{"formula": "ordered Ba0.5Sr1.5OI2", "sg": "Cm, No. 8", "xc": "PBE+D3", "mean atomic volume [Å^3/atom]": 32.1}
{"formula": "ZnAs", "sg": "Pbca", "xc": "MACE-MPA-0 (machine-learned potential)", "mean atomic volume [Å^3/atom]": 20.4, "experimental value": "volume = 19.46 Å³/atom (100 K, diffraction)"}
{"formula": "Na2MnCoAs2", "sg": "P-4m2, No. 115", "case": "Vac_Mn^{×} center, 24 atoms/cell", "xc": "DFT-LDA", "remark": "doubtful", "average DOS within approximately ±0.4 eV of the Fermi level [states/eV per atom]": 0.498, "spin polarization near the Fermi level [%]": 16.22, "total magnetization of the cell [Bohr magnetons]": 2.241, "largest local magnetic moment (spin contribution) [Bohr magnetons]": 2.913}
{"formula": "NiCuAl3", "sg": "P3m1, No. 156", "case": "(11-20) face, slab thickness = 8.1 Å", "xc": "GGA-PBEsol", "γ_surf [J m-2]": 1.55}
{"formula": "AuBiAsCl", "sg": "R3m, No. 160", "case": "nanosheet, 4 layers thick", "xc": "PBE+D3(BJ)", "cleavage energy E_cl [J m-2]": 0.60}
{"formula": "TiMo5", "sg": "P2/m, No. 10", "xc": "MACE-MPA-0 (machine-learned potential)", "mean atomic volume [Å^3/atom]": 15.7}
{"formula": "TaWMo2", "sg": "Fm-3m", "case": "(110) surface, 9.1 Å film", "xc": "GGA-PBEsol", "workfunction [eV]": 4.68}
{"formula": "2H-SiC", "sg": "P63mc", "xc": "GGA-PBE", "calculated bandgap energy [eV]": 2.30, "experimental value": "band gap = 3.3 eV (2H)"}
{"formula": "RbC8", "sg": "P6/mmm, No. 191", "xc": "MS2", "remark": "doubtful", "average DOS within approximately ±0.4 eV of the Fermi level [states/eV per atom]": 0.205}
{"formula": "orthorhombic GeSe", "case": "nanosheet, 1-layer slab", "xc": "rev-vdW-DF2", "calculated bandgap energy [eV]": 1.14, "experimental value": "GeSe (Pnma): band gap = 1.26 eV (nanostructure, 4 layers, diffuse reflectance)"}
{"formula": "PdTa2S3Se3", "sg": "Cm, No. 8", "case": "Vac_Ta^{×} center (next to 4 S and 3 Se), 27 atoms/cell", "xc": "r2SCAN+D3(BJ)", "average DOS within approximately ±0.4 eV of the Fermi level [states/eV per atom]": 0.190}
{"formula": "CdZn2O3", "sg": "P3m1, No. 156", "case": "(11-20) face, slab thickness = 8.4 Å", "xc": "GGA-PBE", "⟨d_NN⟩ [Å]": 1.982, "film thickness (nucleus to nucleus) [Å]": 7.312, "shortest interatomic distance [Å]": 1.871}
{"formula": "SnC3Si12", "sg": "I-4m2", "xc": "GFN1-xTB (tight binding)", "mean atomic volume [Å^3/atom]": 18.0}
{"formula": "ordered Mg0.2Cd0.2Zn0.6Se", "sg": "Imm2, No. 44", "case": "(100) face, slab thickness = 6.1 Å", "xc": "GGA-PBEsol", "γ_surf [J m-2]": 0.44}
{"formula": "KVH3", "sg": "Pm-3m, No. 221", "case": "Cr_V center, substituted fraction x = 1/8", "xc": "r²SCAN", "total magnetization of the cell [Bohr magnetons]": 1, "largest local magnetic moment (spin contribution) [Bohr magnetons]": 3.788}
{"formula": "InAs", "sg": "Imm2, No. 44", "case": "+2.25% biaxial strain in the (110) plane", "xc": "PBE+D4", "calculated HOMO-LUMO energy gap ΔE_HL [eV]": 0.000}
{"formula": "HfSnO4", "sg": "Cmmm", "case": "(010) surface, 10.3 Å film", "xc": "GGA-PBE", "ionisation energy [eV]": 6.97}
{"formula": "GeSi2C2Sn", "sg": "Cm", "xc": "GGA-PBEsol", "a-axis lattice constant [Å]": 15.80, "unit-cell edge length b [Å]": 3.558, "length of lattice vector c [Å]": 6.558, "mass density [g/cm^3]": 4.971, "⟨d_NN⟩ [Å]": 2.022, "lattice angle β of the conventional cell [°]": 100.1}
{"formula": "demicheleite-(Cl) (BiSCl)", "case": "Bi_i^{×} center, 24 atoms per supercell, pure elements as reference", "xc": "r2SCAN+rVV10", "remark": "doubtful: it includes the strain energy of another functional's geometry", "defect formation energy [eV]": 2.65}
{"formula": "Na6ZnSe2S2", "sg": "Cmc21, No. 36", "xc": "GGA-PBE", "calculated bandgap energy [eV]": 1.91}
{"formula": "Ge2Sn6PO15", "sg": "Pmm2", "xc": "GGA-PBE", "largest local magnetic moment (spin contribution) [Bohr magnetons]": 0.348}
{"formula": "In2CS", "sg": "R3m, No. 160", "case": "(11-20) face, slab thickness = 5.8 Å", "xc": "r²SCAN", "ionisation energy [eV]": 4.85}
{"formula": "NaTh3", "sg": "Pm-3m, No. 221", "case": "(111) face, slab thickness = 5.7 Å", "xc": "r²SCAN", "remark": "doubtful", "film thickness (nucleus to nucleus) [Å]": 4.136}
{"formula": "Sc2Pt3Si2", "case": "thin film exposing the (010) face, thickness t ≈ 9 Å", "xc": "GGA-PBEsol", "a-axis lattice constant [Å]": 4.028, "unit-cell edge length b [Å]": 6.339, "⟨d_NN⟩ [Å]": 2.529, "out-of-plane distance between the outermost atoms [Å]": 7.149}
{"formula": "CdTiBrCl5", "case": "sheet", "xc": "AM05", "conduction band minimum below the vacuum level [eV]": 5.60}
{"formula": "ordered AlSe0.5S0.5", "case": "nanosheet", "xc": "PBE+D3", "remark": "doubtful", "ionisation energy [eV]": 6.01}
{"formula": "ordered Ga0.5Al0.5P", "sg": "Pmn21, No. 31", "case": "(100) face, slab thickness = 5.8 Å", "xc": "GGA-PBEsol", "conduction band minimum below the vacuum level [eV]": 4.61}
{"formula": "HfTiS2Se2", "sg": "Pm", "case": "sheet, 2 layers", "xc": "RPBE", "remark": "doubtful", "average DOS within approximately ±0.2 eV of the Fermi level [states/eV per atom]": 0.075}
{"formula": "Ge3Si2C", "sg": "P3m1", "case": "(11-20) surface, 7.4 Å film", "xc": "PBE+D3(BJ)", "conduction band minimum below the vacuum level [eV]": 4.53}
{"formula": "CaMn2Ge2", "sg": "I4/mmm", "case": "(100) surface, 7.9 Å film", "xc": "GGA-PBEsol", "average DOS within approximately ±0.2 eV of the Fermi level [states/eV per atom]": 0.587, "spin polarization near the Fermi level [%]": -29.36, "largest local magnetic moment (spin contribution) [Bohr magnetons]": 2.812}
{"formula": "MoC", "case": "thin film exposing the (10-10) face, thickness t ≈ 10 Å", "xc": "DFT-LDA", "average DOS within approximately ±0.2 eV of the Fermi level [states/eV per atom]": 0.407}
{"formula": "ordered HfSSe0.5Te0.5", "sg": "P3m1, No. 156", "case": "Zr_Hf center (6-fold site), substituted fraction x = 1/8", "xc": "r2SCAN+D3(BJ)", "average DOS within approximately ±0.4 eV of the Fermi level [states/eV per atom]": 0.170}